Computed values

Compound	Space group	Case	Functional	Result	measured
Mo₃TiS₄Se₄	Pmm2, No. 25	neutral molybdenum antisite on the selenium site (next to 2 Mo and 1 Ti), 24 atoms per supercell	rev-vdW-DF2	density of states within about 0.4 eV of the Fermi level 0.309 states/eV per atom	-
AlIn₂P₂Sb	P3̄m1, No. 164	neutral vacant aluminum site, 24-atom host supercell, chemical potentials taken from the elemental phases	DFT (LDA)	formation energy 2.20 eV	-
M'-yttrium orthotantalate	-	(010) facet, t_film = 10.8 Å	DFT-PBEsol	calculated band gap 4.09 eV	YTaO4 (P2/c): optical gap = 5.1 eV (at an unstated temperature, from absorption and luminescence, on a powder)
caesium hexafluorozirconate	P3̄m1, No. 164	(101̄0) facet, t_film = 5.4 Å	DFT (LDA)	surface energy 0.26 J/m²	-